| Crystal | Space group | Case | Theory | Remark | Result | measured |
|---|---|---|---|---|---|---|
| orthorhombic VNi2 | Immm | keeping the MoNi2 lattice | HSE06 | - | computed band-gap energy 0.00 eV | - |
| trigonal ordered VS0.5SeTe0.5 | P3m1 | - | r2SCAN+rVV10+SOC | - | electronic density of states near the Fermi level (within about 0.2 eV) 0.561 states/eV per atom; maximum atom-resolved spin moment 1.451 μ_B; maximum on-site orbital magnetic moment (absolute value) 0.028 μ_B | - |
| tetragonal ordered CaSe0.8Te0.2 | I4/m | (001) in-plane biaxial strain of -3% | r2SCAN | without LO-TO splitting | top zone-centre optical mode 243 cm^-1 | - |
| monoclinic ordered NaGaSe0.5Te1.5 | C2 | - | r2SCAN | - | low-frequency dielectric constant 9.3 | - |
| tetragonal BaSe2S | P-421m | uniaxial [100] strain of -3%, laterally clamped | PBEsol | without LO-TO splitting | top zone-centre optical mode 356 cm^-1 | - |
| orthorhombic mercury difluoride (HgF2) | Pnma | - | HSE06 | - | lowest zone-center optical phonon frequency (negative if imaginary) 32.78 cm^-1 | - |
| tetragonal Zr4Mo | I4/m | - | PBEsol | without LO-TO splitting | top zone-centre optical mode 191 cm^-1 | - |
| monoclinic Mg2ScPd2 | C2/m | - | HSE12 | - | average volume per atom 17.7 Å³ per atom | - |
| rhombohedral NaAg2AlF6 | R-3 | - | MS-B86bl | - | computed band-gap energy 2.65 eV | - |
| orthorhombic Co6Zn3Si2Ge | Cmmm | (001) in-plane biaxial strain of +1% | r2SCAN | without LO-TO splitting | top zone-centre optical mode 369 cm^-1 | - |
| hexagonal Cr3SnGe2 | P6/mmm | - | r2SCAN | - | lowest zone-center optical phonon frequency (negative if imaginary) 86.26 cm^-1 | - |
| monoclinic Mg4GeSe3S2 | Cm | - | HSE06 | - | formation energy from the elements -1.18 eV/atom | - |
| tetragonal Nb5Ru | P4/mmm | uniaxial strain ε = +1.6% along [100] | r2SCAN | - | average volume per atom 17.3 Å³ per atom | - |
| tetragonal Sr2ZnS2F2 | P-4m2 | - | SevenNet-l3i5 (machine-learned potential) | - | single-crystal elastic constant C44 33.32 GPa; Poisson's ratio (Voigt–Reuss–Hill average) 0.280; longitudinal wave velocity of the polycrystalline aggregate 4.955 km/s; transverse elastic wave velocity in the polycrystal 2.740 km/s; elastic Debye temperature θ_D 337.2 K | - |
| tetragonal MgLuNO | P4/mmm | - | PBEsol | doubtful | ⟨ε_∞⟩ 8.482; n_∞ (orientational average) 2.912 | - |
| cubic Zn4OTe3 | P-43m | - | PBEsol | without LO-TO splitting | top zone-centre optical mode 339 cm^-1 | - |
| SrYPt2Ga2 | P-3m1 | - | MACE-MPA-0 (machine-learned potential) | without LO-TO splitting | top zone-centre optical mode 180 cm^-1 | - |
| Sr2STe | P4/mmm | - | HSE06 | without LO-TO splitting | top zone-centre optical mode 167 cm^-1 | - |
| rhombohedral Cd2Fe3Si | R-3m | - | HSE06 | - | computed band-gap energy 0.00 eV | - |
| TiZrMo2Si2 | I4mm | on the lattice of TiZrTa2Si2 | PBEsol | - | lowest zone-center optical phonon frequency (negative if imaginary) 132.4 cm^-1 | - |
| delafossite copper(I) gallium oxide | R-3m | - | r2SCANh | - | computed direct band gap 3.293 eV | CuGaO2 (Pna21): band gap 1.47 eV (powder, diffuse reflectance absorption edge) |
| CoPdSi4 | R-3m | - | PBEsol | - | in-plane ρλ product 15.97 10⁻¹⁶ Ω m²; ρλ along the c-axis 22.29 10⁻¹⁶ Ω m²; Poisson's ratio (Voigt–Reuss–Hill average) 0.360; longitudinal wave velocity of the polycrystalline aggregate 6.522 km/s; transverse elastic wave velocity in the polycrystal 3.051 km/s; elastic Debye temperature θ_D 424.4 K | - |
| ε-molybdic anhydride | - | uniaxial strain ε = +0.75% along [001] | HSE06+BSE | - | E_b (lowest direct exciton) 1.167 eV; lowest dipole-allowed exciton energy 2.993 eV; 589 nm refractive index with excitonic contributions included 2.446 | unstrained MoO3 (Pnma): refractive index 2.3 |
| orthorhombic ordered Ta0.5Nb0.5AsO5 | Amm2 | - | r2SCAN | - | formation energy from the elements -2.02 eV/atom | - |